## thallium silver selenide (TlAgSe$_2$) in P$\bar{3}$1m, #162
revPBE+D3 results
remark: D3 may have made this false
formation energy: 0.2 eV/atom

## hcp Zn in P63/mmc
r2SCAN+D3 results
remark: the same as without the splitting, since it has no polar mode
highest phonon at Γ with LO-TO splitting: 169 cm⁻¹

## Na$_2$ZnGe$_2$S$_6$ in Cc, #9, on the r2SCAN structure
HSE06 with spin-orbit coupling results
calculated least direct gap: 3.49 eV
expt.: band gap = 3.25 eV

## strontium iron arsenide (SrFe$_2$As$_2$) in I4/mmm, #139
MS2 results
remark: the same as without the splitting, since it is a metal in MS2
highest phonon at Γ with LO-TO splitting: 268 cm⁻¹

## WOF$_4$ in P$\bar{1}$, #2
optB88-vdW results
formation energy: -2.7 eV/atom
expt.: WOF4 (C2/m): formation enthalpy = -1407 kJ/mol, or -2.43 eV/atom (298 K)

## Bi$_6$Cu$_3$S$_{10}$I in Pnma, #62
DFT-PBE results
lattice constant a: 17.718 Å
lattice constant c: 27.633 Å
expt.: a = 17.476, b = 4.008, c = 27.391 Å (296 K, diffraction, on the paper's own axes)

## yttrium nickel germanide (YNiGe$_3$) in Cmmm, #65
r2SCAN+rVV10 results
formation energy: -0.6 eV/atom

## B3 BeTe
DFT-PBEsol results
lattice constant a: 5.606 Å
expt.: a = 5.63 Å (zincblende)

## gallium nitride (GaN)
revPBE+D3 results
electronic permittivity: 5.84
expt.: electronic permittivity = 5.47

## magnesium chromium oxide (MgCr$_2$O$_4$) in Cmcm, #63
r2SCAN+U results
volume: 9 Å³/atom
expt.: MgCr2O4 (Fd-3m): volume = 10.33 Å³/atom (diffraction)

## ZnCo2O4 in Fd-3m
r2SCAN+U results
highest phonon at Γ with LO-TO splitting: 736 cm⁻¹

## Hf$_2$InC MAX phase
DFT-r2SCAN results
formation energy: -0.8 eV/atom

## Gd-Pd compound GdPd$_3$ in Pm$\bar{3}$m, #221
LAK results
spin moment of Gd: 7.05 μB

## CsGeB3O7 in Pna21
SCAN results
calculated band gap: 5.4 eV
expt.: band gap = 5.76 eV

## Fe-Al compound Fe$_3$Al in Fm$\bar{3}$m, #225
DFT-r2SCAN results
cohesive energy: 4.54 eV per atom

## Tl$_3$PS$_4$ in Pnma, #62
AM05 results
lattice constant a: 8.972 Å
lattice constant b: 10.849 Å
lattice constant c: 9.093 Å
expt.: a = 8.733, b = 10.849, c = 8.959 Å (diffraction, on the paper's own axes)

## scheelite-type BaMoO$_4$ in I4$_1$/a, #88, on the r2SCAN+D4 structure
DFT-r2SCAN results
electronic permittivity: 3.40

## rhombohedral LiNbO$_3$ in R3c, #161
DFT-PBE results
static dielectric constant: 37
expt.: static permittivity = 28 (single crystal, 298 K, component along modulating field)

## yttrium iron garnet (Y$_3$Fe$_5$O$_{12}$)
DFT-r2SCAN results
bulk modulus: 168 GPa
expt.: bulk modulus = 163.97 GPa (garnet, cubic, 293 K, adiabatic, from single-crystal elastic constants, ultrasonic pulse)

## X2-Y$_2$SiO$_5$ in C2/c, #15, on the r2SCAN structure
r2SCAN with independent particles and G0W0's gap, at 589 nm results
refractive index: 1.75
birefringence: 0.0226
expt.: refractive index = 1.8 (monoclinic C, single crystal)

## BiPS$_4$ in Ibca, #73
MS2 results
formation energy: -0.3 eV/atom

## C15 GdAl$_2$
HSE06+D3 results
spin moment of Gd: 7.25 μB

## aluminum titanium nitride (AlTi$_4$N$_3$) in P6$_3$/mmc, #194
PET-OMAD, harmonic, on a structure that the potential relaxed and DFT didn't results
remark: without LO-TO splitting
highest zone-center phonon frequency: 621 cm-1
expt.: highest zone-centre phonon = 592 cm⁻¹ (300 K, Raman scattering)

## BiO(IO3) in Pca21
revPBE results
volume: 17 Å³/atom
expt.: volume = 14.96 Å³/atom (296 K, diffraction)

## Ni in Fm-3m
revPBE+D3 results
net magnetic moment: 0.6 μB/atom
expt.: saturation moment per atom = 0.616 μB (extrapolated to 0 K)

## zirconium chloride (ZrCl$_4$) in P2/c, #13
r2SCANh results
calculated band gap: 4.9 eV

## tetragonal BiOI
DFT-HSE06 results
calculated band gap: 2.3 eV
expt.: band gap = 1.89 eV

## TbPO$_4$ in I4$_1$/amd, #141
MS2 results
isotropic shear modulus: 60.5 GPa
isotropic Young's modulus: 160 GPa
isotropic Poisson's ratio: 0.322
elastic constant C11: 265 GPa
elastic constant C12: 33.8 GPa
elastic constant C13: 108 GPa

## GdIr2 in Fd-3m
DFT-PBE results
volume: 18 Å³/atom
expt.: volume = 17.93 Å³/atom (diffraction)

## alpha-KNO3 in Pnma
DFT (LDA) results
static dielectric constant: 4
expt.: static permittivity = 5 (niter)

## Na2SiO3 in Cmc21
revPBE+D3 results
volume: 13 Å³/atom
expt.: volume = 12.58 Å³/atom (diffraction)

## Y-Au compound YAu$_2$ in I4/mmm, #139
PET-MAD (a learned potential that was trained on r2SCAN), at its own relaxed structure and not DFT's results
formation energy: -0.9 eV/atom
expt.: formation enthalpy = -0.8768 eV/atom (high-temperature direct synthesis calorimetry)